Calculated properties

## tetragonal Pt14AlGe (P4/mmm)
r²SCAN results
shear modulus G: 60 GPa
Young's modulus of elasticity: 166 GPa

## NaMg2InTe4 (Pmn21)
r²SCAN+rVV10 results
formation energy from the elements: -0.86 eV/atom

## orthorhombic Lu7Zr8N16 (Cmcm)
r²SCAN results
volume: 12.7 A^3/atom

## RhMo2O6 (P42/mnm), (101) surface
r²SCAN results
surface energy: 0.89 J m⁻²

## tetragonal Rb3Ca2Cl7 (I4/mmm)
TDDFT on the F centre (PBE0, in an embedded cluster) results
TDDFT ⟨E_abs⟩ of the F center: 2.77 eV
TD-DFT energy of the lowest component of the F-centre absorption band: 2.36 eV
splitting of the F-center band components at the TD-DFT level: 1.21 eV

## C54 TiGe2 (Fddd)
r²SCAN results
formation energy from the elements: -0.40 eV/atom

## monoclinic KBa2Pt8 (Cm), no spin
r²SCAN results
volume: 20.2 A^3/atom

## Mg4NiTe4 (R3m)
r²SCAN+rVV10 results
density ρ: 4.16 g/cm³
energy relative to competing phases: 216 meV atom⁻¹
cohesive energy (E_coh): 3.16 eV/atom

## BaAg5Al7 (Imm2)
r²SCAN results
density ρ: 5.92 g/cm³
energy relative to competing phases: 28 meV atom⁻¹
cohesive energy (E_coh): 3.32 eV/atom
total DOS at the Fermi energy: 0.24 per eV per atom

## triclinic (CO2)3(BCl3) (P1)
r²SCAN+rVV10 results
formation energy from the elements: -1.29 eV/atom

## MnFeCr10N12 (P4mm), neutral N vacancy
r²SCAN results
vacancy-induced Δμ_tot: 2.11 Bohr magnetons

## trigonal Zr2CI2 (P-3m1)
r²SCAN+rVV10 results
formation energy from the elements: -1.07 eV/atom

## monoclinic NaAg3Ru2(SO4)6 (C2/m)
r²SCAN results
density ρ: 4.00 g/cm³
cohesive energy (E_coh): 4.24 eV/atom

## triclinic Bi12AuTa3O28 (P1)
HSE06 results
computed band gap including spin-orbit coupling: 2.16 eV
density ρ: 9.22 g/cm³
energy relative to competing phases: 27 meV atom⁻¹

## 2H-MoS2 (P63/mmc)
HSE06 results
computed band gap: 1.46 eV

## orthorhombic La2Ni3Ge5 (1 2 1) surface (Ibam), no spin
r²SCAN results
surface energy: 1.20 J m⁻²

## orthorhombic CoGaB (Cmmm)
r²SCAN results
formation energy from the elements: -0.12 eV/atom

## triclinic CoVO4 (P-1)
r²SCAN+U results
volume: 9.1 A^3/atom

## hexagonal Cs5Y6CuSe12 (P-62m)
r²SCAN+rVV10 results
computed band gap: 0.06 eV

## cubic Tl2O3 (Ia-3)
r²SCAN results
volume: 14.9 A^3/atom
lab value: volume = 14.65 Å³/atom (diffraction)

## cubic TiFeIrAl (3 3 1) surface (F-43m), no spin
r²SCAN results
remark: may be polar
surface energy: 3.14 J m⁻²

## monoclinic Hf3Sn2O8 (P2_1/c)
HSE06 results
computed smallest direct band-gap energy E_g,dir: 1.86 eV
computed band gap including spin-orbit coupling: 1.79 eV

## orthorhombic Cd2NbSbO7 (Imma)
HSE06 results
computed band gap: 3.37 eV

## triclinic TaW2Mo (1 0 1) surface (P1)
r²SCAN results
surface energy: 3.61 J m⁻²

## trigonal Rb2Ba4Mn5TeO18 (10-10) surface (P-3m1)
r²SCAN+U results
remark: the crystal distorts in a learned potential
E_vac − E_VBM (semilocal DFT): 4.76 eV
E_vac − E_CBM (semilocal DFT): 1.95 eV

## orthorhombic BaAuC6 (Pmm2)
r²SCAN+rVV10 results
shear modulus G: 66 GPa
Young's modulus of elasticity: 164 GPa

## SrIr2 (Fd-3m)
r²SCAN results
K_0: 160 GPa
lab value: bulk modulus = 148.7 GPa (cubic Laves phase C15 (MgCu2 type))

## rhombohedral Sr2TeBr2 (R-3m)
r²SCAN+rVV10 results
computed smallest direct band-gap energy E_g,dir: 3.64 eV

## orthorhombic Rb2Zn2HfS5 (Cmcm)
r²SCAN results
formation energy from the elements: -1.41 eV/atom

## trigonal MgZn2Al6O12 (P-3m1)
r²SCAN results
computed band gap: 5.02 eV

## Sr8Ag7Cu(AsO4)8 (C2)
r²SCANh results
volume: 15.0 A^3/atom

## monoclinic CsGaSe2 (C2/c)
r²SCAN results
volume: 35.0 A^3/atom